Li2CrO4 (Pmn21), (110) facet, NSP calculation by r2SCAN -> E_vac − E_VBM 7.4 eV
Mg3PtAl3Ge2 (P-62m) by r2SCAN -> spectral bandwidth of optical hyperbolicity 0.00 eV, chroma in the L*a*b* color space 6, CIE 1976 lightness (L*) 81, colour coordinate a* -2, CIELAB b* 5, minimum principal-axis plasma energy ħω_p,min 3.76 eV
LaP5 (P21/m) by r2SCAN -> mass per unit volume 3.72 g/cm^3, energy relative to competing phases -14 meV/atom, cohesive energy (E_coh) 4.18 eV atom⁻¹
ordered CdSe0.25S0.75 (Pmn21) by r2SCAN+rVV10 -> LTC in the direction of easiest heat flow at 300 K from the phonon Boltzmann equation at the r2SCAN level 5.97 W/m-K, gain in phonon thermal conductivity at 300 K on removing isotope scattering (r2SCAN with a dispersion correction) 2.0 %
GdTiTaO6 (P312), temperature: 300 by Boltzmann equation in the hybrid HSE06 -> mode-averaged relative phonon linewidth ⟨Γ/ω⟩ (HSE06 + BTE, 300 K) 4.11 %, off-diagonal fraction κOD/κL at 300 K from phonon Boltzmann transport at the HSE06 level 12.35 %
Ag2MgSiO4 (I-4) by r2SCAN+rVV10 -> shear modulus 16 GPa, E-modulus 45 GPa
Ga2Te5 (I4/m) by HSEsol -> computed electronic band gap 1.5 eV [experiment: Ga2Te5 (I4/m): smallest direct gap = 1.36 eV (film, optical absorption corrected for scattering)]
Ga2CS (I-42d), temperature: 300 by Boltzmann equation in PET-MAD, on a structure that the potential relaxed and DFT didn't -> directionally averaged lattice contribution to the thermal conductivity at 300 K (MLFF + BTE) 21.75 W/m-K, largest principal value of the lattice thermal conductivity tensor at 300 K (machine learning interatomic potential, phonon BTE) 25.85 W/m-K, MLIP-BTE phonon thermal conductivity at 300 K, minimised over all directions 19.70 W/m-K, highest-to-lowest directional ratio of lattice thermal conductivity κl at 300 K obtained by solving the BTE with a machine learning potential (MLP) 1.31, direction-averaged LTC in the isotopically pure limit at 300 K (MLP-based phonon BTE) 22.36 W/m-K, average phonon linewidth-to-frequency ratio at 300 K from the Boltzmann transport equation with a machine-learned interatomic potential 0.61 %
Ti2CuSb3 (P-4m2), (001) facet by r2SCAN+rVV10 -> γ_surf 0.9 J/m^2
Bi2FeGaO6 (R3), (0001) facet by r2SCAN+U (remark: may be polar) -> γ_surf 1.0 J/m^2
Hf2(PO4)2(SO4) (Pc) by the Bethe-Salpeter equation (on r2SCAN's bands) -> BSE binding energy of the lowest singlet exciton 1.702 eV, exciton singlet–triplet splitting 54.8 meV, E(first non-dark singlet) − E(S1) 130 meV
ZrZn (Pm-3m) by r2SCAN+rVV10 -> atomic volume 18 Å³ per atom [experiment: volume = 18.56 Å³/atom (diffraction)]
Ti4N (Cmmm), (130) facet by r2SCAN -> work function Φ 3.8 eV
BaSrLuBiO6 (Pc) by DD-r2SCANH with spin-orbit coupling -> computed electronic band gap 4.2 eV
LiRa3Zr5Ta3O21 (Cmc21) by r2SCAN -> magnetization M 0.0 μ_B/atom
G-phase Mn6Ni16Si7 by r2SCAN, from the optical spectrum -> Drude plasma energy ħω_p 1.90 eV
Sc3Ir (Pnma), (031) facet by r2SCAN -> work function Φ 3.4 eV
Th4GeAs3 (Cmmm) by r2SCAN -> r2SCAN square-wire resistivity ρ (w = 8 nm, T = 300 K) 29.0 μΩ·cm
defect chalcopyrite ZnGa2Te4 by ensemble Monte Carlo (on r2SCAN's valleys corrected by HSE06) -> electron drift velocity vd at E = 20 kV/cm 0.302 10⁷ cm/s
spinel CdCr2O4 by r2SCAN -> K0 186 GPa
Y3CuSiS7 (P63) by HSE06+D3 -> atomic volume 19 Å³ per atom
ScAsS (Pnma) by r2SCAN -> atomic volume 18 Å³ per atom
MgZn2(AsO4)2 (P21/c) by r2SCAN -> LTC in the direction of easiest heat flow at 300 K from the phonon Boltzmann equation at the r2SCAN level 2.68 W/m-K
α-Si3N4 (P31c), (0001) facet by r2SCAN+rVV10 -> γ_surf 3.0 J/m^2 [experiment: Si3N4 (phase not stated): mean surface energy = 1.8 J/m² (powder, clean, not oxidised)]
Fe3Co4Si (R-3m) by r2SCAN -> atomic volume 11 Å³ per atom
CsTlSiS3 (C2/m) by G0W0 with spin-orbit coupling -> computed electronic band gap 4.3 eV
PbGeSe2 (Pm) by Boltzmann equation in r2SCAN+rVV10 -> off-diagonal fraction κOD/κL at 300 K (BTE, r2SCAN) 7.29 %, κph anisotropy ratio (max/min, 300 K, r2SCAN-BTE) 1.95, 300 K lattice thermal conductivity (LTC) in the lowest-κ direction from r2SCAN Boltzmann transport calculations 1.11 W/m-K, average frequency-normalised phonon linewidth at 300 K (Boltzmann transport, r2SCAN) 4.76 %, r²SCAN+rVV10 κl,avg at T = 300 K 1.6 W/m-K
Sc6Se5 (C2/m) by r2SCAN -> r2SCAN resistivity of a square wire of width 8 nm at 300 K, including any spin-orbit correction 138.9 μΩ·cm, Drude relaxation time at 300 K (r2SCAN, with any spin-orbit correction) 8.4 fs, Ziman resistivity ρe-ph at T = 77 K (r²SCAN plus SOC correction, if any) 19.09 μΩ·cm, Drude plasma frequency from r2SCAN, SOC-corrected where applicable 2.26 eV, d ln ρe-ph/dT at T = 300 K (r2SCAN, SOC-corrected where applicable) 0.359 % per K, maximum-to-minimum directional resistivity ratio from r2SCAN with any spin-orbit coupling correction 1.15
Al2Ge2O7 (C2/c) by Boltzmann equation in r2SCAN -> off-diagonal fraction κOD/κL at 300 K (BTE, r2SCAN) 4.60 %, κph anisotropy ratio (max/min, 300 K, r2SCAN-BTE) 1.07, 300 K lattice thermal conductivity (LTC) in the lowest-κ direction from r2SCAN Boltzmann transport calculations 11.63 W/m-K, mean fractional phonon linewidth ⟨Γ/ω⟩ at T = 300 K from r²SCAN 1.3 %, average lattice thermal conductivity at 300 K from the Boltzmann transport equation with r2SCAN 12.09 W/m-K
Dy2GeI2 (R-3m) by HSE06 -> mean intralayer hole effective mass with the HSE06 hybrid functional 0.511 m_e
Ca2Hf3O8 (C2/m) by r2SCAN -> LTC in the direction of easiest heat flow at 300 K from the phonon Boltzmann equation at the r2SCAN level 9.02 W/m-K
Sc3Ni2Al4 (P-6) by r2SCAN -> K0 106 GPa